Task: estimate the AM05 result for LaGaSc2O6 (R3) (at the lattice parameters of LaGaAl2O6).
Answer: computed smallest direct gap 4.513 eV

Q: What does GGA-PBE give for cubic PTO (starting from the Pm-3m structure)?
A: The computed smallest direct gap is 1.646 eV.

Q: What does B3LYP give for NaLiCl2 (P4/mmm) (biaxially strained by -4.5% in the (001) plane)?
A: The computed smallest direct gap is 7.436 eV.

Q: What does GGA-PBEsol give for HfZr2TiO8 (Amm2)?
A: The computed smallest direct gap is 2.860 eV.

Q: What does HSE06 give for Mg2Ge2N3Cl3 (R3) (+1.2% biaxial strain in the (10-10) plane)?
A: The computed smallest direct gap is 3.027 eV.

Q: What does GGA-PBEsol give for TaNb3N4 (C2) (shear strain of +0.75% between the [100] and [001] directions)?
A: The computed smallest direct gap is 0.591 eV.

Q: What does HSE06@PBE give for hafnium silicate (F-43m) (uniaxial [111] strain of -3.6%)?
A: The computed smallest direct gap is 6.355 eV.

Task: estimate the HSE03 result for magnesium indium sulfide (Fd-3m).
Answer: computed smallest direct gap 2.570 eV

Q: What does optB88-vdW give for Zn7S4Se3 (R3m) (+1.2% biaxial strain in the (0001) plane)?
A: The computed smallest direct gap is 1.261 eV.

Task: estimate the LDA result for B3 beryllium sulfide.
Answer: computed smallest direct gap 5.461 eV

Q: What does GW (G₀W₀@PBE) give for ScInN2 (P3m1) (at the lattice parameters of ScGaN2)?
A: The computed smallest direct gap is 2.654 eV.

Q: What does PBE0@PBE give for CdSnO3 (R32) (+3% biaxial strain in the (11-20) plane)?
A: The computed smallest direct gap is 2.380 eV.
Experiment gives unstrained CdSnO3 (Pnma) a band gap of 3.0 eV (powder).

Task: estimate the HSE06 result for rhombohedral bismuth ferrite (R3c) (2.5 GPa).
Answer: computed smallest direct gap 3.473 eV and largest spin moment on one atom 3.902 μB
As measured, BiFeO3 (R3c) has an ordered moment of 3.9 μB (for Fe, give or take 0.2, including the spin that spreads onto neighbouring oxygen, at 5 K, by inelastic neutron scattering, on a single crystal).

Q: What does PBE0@PBE give for BaSrHfZrO6 (Pmmm) (shear strain of +2.25% between the [001] and [010] directions) (remark: doubtful: the cells may differ in a second way, such as a distortion that only some of them made, so their differences needn't come from the stated change)?
A: The computed smallest direct gap is 6.181 eV.

Task: estimate the HSE06@PBE result for SI (Aea2).
Answer: computed smallest direct gap 2.404 eV

Q: What does GGA-PBEsol give for niningerite (magnesium sulfide) (biaxially strained by +0.75% in the (111) plane)?
A: The computed smallest direct gap is 3.548 eV.

Task: estimate the LDA result for Ga3AlAs4 (P3m1) (uniaxial [0001] strain of +0.75%).
Answer: computed smallest direct gap 0.345 eV
In the lab, Ga0.75Al0.25As (alloy, F-43m) shows a band gap of 1.81 eV (film, 300 K, direct, reflectivity).

Q: What does GGA-PBEsol give for TiWO5 (I4mm)?
A: The computed smallest direct gap is 0.532 eV.

Q: What does GW (G₀W₀@PBE) give for ScAlN2 (P4/mmm) (uniaxial [100] strain of -1%)?
A: The computed smallest direct gap is 1.655 eV.

Q: What does PW91 give for Sc2YAl2N5 (C2/m)?
A: The computed smallest direct gap is 1.564 eV.

Task: estimate the r2SCANh result for MgZnSSe (Pmm2) (+2% strain along the [001] axis, no transverse cell relaxation).
Answer: computed smallest direct gap 3.045 eV

Task: estimate the GGA-PBEsol result for cubic perovskite barium zirconate (biaxially strained by +1.5% in the (001) plane).
Answer: computed smallest direct gap 3.243 eV
Experiment gives unstrained BaZrO3 (cubic perovskite, Pm-3m) a smallest direct gap of 4.89 eV (UV-visible transmittance).

Task: estimate the GGA-PBE result for InAl3B2N6 (P3m1) (remark: doubtful).
Answer: computed smallest direct gap 0.953 eV

Task: estimate the PBE+D3 result for In3AlN4 (Pm) (+0.75% biaxial strain in the (100) plane).
Answer: computed smallest direct gap 0.504 eV